DFT results

formula	space group	system	method	result	experiment
Ta6PdSn (001)	Pmma	slab: large	r2SCAN meta-GGA	adsorption energy of H by r2SCAN -0.11 eV	-
pyrochlore La2Ti2O7	Fd-3m	(211) surface	r2SCAN meta-GGA	surface energy 1.41 J/m²	-
AgGaO2	Pna21	-	HSE06 hybrid DFT	calculated least direct gap 1.90 eV; calculated band gap with spin-orbit coupling 1.78 eV; density 6.30 g/cm³; energy above competing phases 43 meV/atom	band gap = 2.2 eV (powder), band gap = 2.19 eV (powder)
ZnInAlO4	Cmcm	-	r2SCAN meta-GGA	formation energy -2.25 eV per atom	-
calcium thorium phosphate (CaTh(PO4)2)	I-4m2	-	r2SCAN meta-GGA	density 5.00 g/cm³; energy above competing phases -56 meV/atom; cohesive energy 6.35 eV/atom	CaTh(PO4)2 (brabantite, monazite type, P21/c): density = 5.26 g/cm³ (X-ray density, unheated natural mineral, X-ray diffraction)
Ga2Al7	R-3m	-	r2SCAN meta-GGA	formation energy 0.04 eV per atom	-
Ti	P6/mmm	-	r2SCAN meta-GGA	formation energy 0.00 eV per atom	-
BaTiN2	Cmce	-	r²SCAN+rVV10	magnetic moment 0.00 μB per atom	-